[HSE06@PBE] ordered Ge1.5Si1.5N4 [Pm, monoclinic], +1% uniaxial deformation along [100]: calculated band gap = 4.55 eV
[PBE] ordered GeS0.25Se1.75 [C2, monoclinic], under biaxial strain of +1.5% in the (010) plane, other dimensions fixed: calculated band gap = 1.74 eV
[PBE] MgGeN2 [Ima2, orthorhombic] (remark: doubtful: the gap is so narrow that the bands may be crossed or inverted): calculated band gap = 0.12 eV; vs experimental value: MgGeN2 (Pna21): band gap 4.28 eV (film, optical transmittance)
[r2SCAN+rVV10] SnZrS4 [P2/m, monoclinic], uniaxially strained by +2% along [001], zero transverse strain: calculated band gap = 0.00 eV
[B3LYP] ZnO, (0001) in-plane biaxial strain of -3%: calculated band gap = 2.87 eV; vs experimental value: unstrained ZnO (wurtzite, P63mc): band gap 3.2 eV
[GW (G0W0@PBEsol)] Mg2AsI [R3m], -1.5% uniaxial strain along [11-20]: calculated band gap = 1.54 eV
[PBEsol+D3(BJ)] In2GaAlS6 [P-6m2]: calculated band gap = 0.35 eV
[LDA] cubic AlLaO3, external pressure of 9 GPa: calculated band gap = 3.55 eV; vs experimental value: AlLaO3 (perovskite, R-3c) at ambient pressure: band gap 5.6 eV
[LDA] Mo3Ti2HfN6 [P3m1, trigonal]: calculated band gap = 0.00 eV
[PBEsol] CsCl-type LiPd [Pm-3m, cubic], under biaxial strain of +2% in the (001) plane, other dimensions fixed: calculated band gap = 0.00 eV
[PBE+D3] PbGe15 [P3m1, trigonal]: calculated band gap = 0.00 eV
[r2SCAN] Ta2O5 [I4/mmm, tetragonal]: calculated band gap = 2.15 eV; vs experimental value: Ta2O5 (phase not stated): band gap 4.0 eV (n-type)
[LDA] ordered PtGe0.25Si0.75 [Pm, monoclinic], (100) in-plane biaxial strain of +1.2%: calculated band gap = 0.00 eV
[PBEsol] NiCoGeSi [Pmmm, orthorhombic]: calculated band gap = 0.00 eV
[PBE] TaW7 [P-4m2, tetragonal]: calculated band gap = 0.00 eV
[r2SCAN] Al3AsS3 [R3m, rhombohedral]: calculated band gap = 0.00 eV
[SCAN] Al4In2P3As3 [Cm, monoclinic]: calculated band gap = 1.79 eV
[PBEsol] pyrite-type PdSb2, -3% uniaxial deformation along [110]: calculated band gap = 0.00 eV; vs experimental value: unstrained PdSb2 (Pa-3): band gap 0 eV (a metal, no gap)
[HSE06@PBE] β-GaS [P63/mmc], +3% biaxial strain in the (0001) plane: calculated band gap = 1.79 eV; vs experimental value: unstrained GaS (P63/mmc): band gap 2.55 eV (derivative of transmittance and reflectance spectra)
[PBEsol+D3(BJ)] ordered In0.5Ga0.5S0.5Se0.5 [R3m, rhombohedral], (0001) in-plane biaxial strain of -1.6%: calculated band gap = 1.01 eV
[PBE0@PBE] SnO2 [P6_3mc, hexagonal]: calculated band gap = 3.85 eV; vs experimental value: SnO2 (rutile, P42/mnm): band gap 3.6 eV (single crystal)
[PBE0] GeHfN2 [R-3m, rhombohedral]: calculated band gap = 1.37 eV
[HSE06@PBE] Pt3PbCaO8 [R3m, rhombohedral], +3% uniaxial deformation along [11-20]: calculated band gap = 1.54 eV
[LDA] Zn3As2 [Pn-3m, cubic]: calculated band gap = 0.00 eV; vs experimental value: Zn3As2 (tetragonal): band gap 0.93 eV (300 K)
[PBEsol] CdTe, (110) in-plane biaxial strain of -0.5%: calculated band gap = 0.64 eV; vs experimental value: unstrained CdTe (F-43m): band gap 1.5 eV (bulk)
[PBEsol] TiTaSi2 [P-6m2], -3.6% biaxial strain in the (010) plane, other dimensions held: calculated band gap = 0.00 eV
[PBEsol] wurtzite InP [P6_3mc, hexagonal], uniaxially strained by +2% along [0001], zero transverse strain: calculated band gap = 0.39 eV; vs experimental value: InP (P63mc): band gap 1.42 eV (nanostructure, 300 K, photoluminescence)
[HSE06] ordered Si0.5Ge0.5 [R3m, rhombohedral], (11-20) in-plane biaxial strain of -2%: calculated band gap = 0.71 eV; vs experimental value: Si0.5Ge0.5 (alloy, amorphous): optical gap 1.45 eV (film, hydrogenated a-Si,Ge:H, about 50 at.% Ge, glow discharge, Tauc plot)
[HSE06@PBE] PtSnS4 [P-3m1, trigonal]: calculated band gap = 1.30 eV
[HSE06] H2O [P42nm], +3.6% uniaxial strain along [001]: calculated band gap = 7.53 eV; vs experimental value: unstrained H2O (ice, P63/mmc): optical gap 7.4 eV (ultraviolet absorption edge)
[PW91] ordered CuGa0.5Al0.5O2 [P-3m1, trigonal], (0001) in-plane biaxial strain of -1.2%: calculated band gap = 1.39 eV; vs experimental value: unstrained CuGa0.5Al0.5O2 (alloy, R-3m): band gap 2.84 eV (optical absorption)
[r2SCAN] ordered Sn0.25Ge0.75C [R-3m, rhombohedral]: calculated band gap = 0.40 eV